trigonal CuLuSSe (P3m1, trigonal) was studied in DFT (LDA), where its calculated lowest direct bandgap equals 1.380 eV.
Within rSCAN, orthorhombic NaKCs2OI2 (Immm, orthorhombic) (ε_biax = +1.2% in the (001) plane) is found to have a calculated lowest direct bandgap of 1.882 eV.
hexagonal lithium phosphide (at a pressure of 6 GPa) was studied in DFT (LDA), where its calculated lowest direct bandgap equals 1.870 eV.
CdMgSSe (Pmm2) was studied in hybrid DFT (HSE06), where its calculated lowest direct bandgap equals 2.635 eV.
tetragonal CsIF (I4/mmm, tetragonal) was studied in r²SCAN+SOC, where its calculated lowest direct bandgap equals 1.900 eV.
In experiments on unstrained LuVO4 (I41/amd), the band gap is 3.76 eV (optical absorption). Within DFT (r2SCAN), scheelite-type lutetium orthovanadate (sheared by +3% between the [100] and [001] axes) is found to have a calculated lowest direct bandgap of 2.939 eV.
Within TASK, trigonal AlInSc2N4 (P3m1, trigonal) (at a pressure of 12 GPa) is found to have a calculated lowest direct bandgap of 2.117 eV.
B4PAs2Sb (Pmm2) (+1% biaxial strain in the (100) plane) was studied in ωB97X, where its calculated lowest direct bandgap equals 6.002 eV.